Simulation summary

Formula	Space group	Case	Functional	Result	measured
thortveitite-type scandium disilicate	-	-	DFT-r2SCAN	lattice parameter a 6.524 Å; unit-cell parameter b 8.520 Å; unit-cell edge length c 4.694 Å; D_calc 3.368 g/cm3; mean nearest-neighbor separation 1.710 Å; lattice parameter β (conventional cell) 102.7 deg	a = 6.505, b = 8.501, c = 4.68 Å (295 K, powder X-ray diffraction, on the paper's own axes), density = 3.39 g/cm³
LuSiO	R-3m, #166	+3.38% shear strain between [11-20] and [1-100]	B3LYP	calculated electronic band gap 1.73 eV	-
W2MoCo3	Pmm2, #25	-1.2% biaxial strain in the (010) plane	PET-OMat-S (machine-learned potential)	energy difference ΔE with respect to the unstrained lattice 2.703 meV per atom; average in-plane stress (tensile positive) -2.761 GPa	-
alpha-tantalum hemicarbide	P-3m1, #164	-1.5% biaxial strain in the (11-20) plane	vdW-DF-C09	density of electronic states g(E) within roughly 0.2 eV on either side of the Fermi level 0.244 states/eV per atom	-
HfTiSnS6	R-3, #148	-	DFT-HSE06	calculated min. direct gap 1.584 eV	-
Ag8Cd	I4/mmm, #139	-	DFT-HSE06	mean atomic volume 18.0 Å³/atom	-
Pd2Co3Pt2Ni	I-4m2	-	DFT-r2SCAN	mean atomic volume 13.3 Å³/atom	-
ordered Mg0.5Zn0.5Se	P4/mmm, #123	-	DFT-HSE06	calculated electronic band gap 0.00 eV	-
iron carbide	P6322, #182	-1.5% biaxial strain in the (0001) plane	MS0	magnetic moment per atom 1.59 Bohr magnetons per atom	unstrained Fe3C (cementite, Pnma): saturation moment per atom = 1.2 μB (291 K, average per Fe atom at 18 C)
mercury selenide	P63mc, #186	on the lattice of HgS	Stillinger-Weber (force field)	K_0 72 GPa	unstrained HgSe (F-43m): bulk modulus = 50 GPa
AlSBr	P21/m, #11	-	r2SCAN+D3(BJ)	calculated min. direct gap 3.520 eV	-
ZrPtS4	P2/m	+1% uniaxial strain along [001]	HSE06+D3	calculated electronic band gap 1.50 eV	-
CsAgBr2Cl	I4/mmm, #139	-	DFT (LDA)	spectral reflectance at 589 nm 25.12 %; index of refraction n for 589 nm light 0.959; k at 589 nm 1.133; index of refraction n for 193 nm light 2.068; k at 193 nm 0.622	-
Sr2OTe	P4/nmm	at 8 GPa	PET-OMAD-S+D3(BJ) (machine-learned potential)	mean atomic volume 22.3 Å³/atom	-
ScMnCl5	C2/c	spins 90° spiral	DFT-HSE06	maximum local spin moment 4.286 Bohr magnetons; energy relative to the ferromagnetically initialized state -0.762 meV per Mn atom	-
Cs2PdO2	Immm	-	DFT-r2SCAN	E_form -1.08 eV/atom	-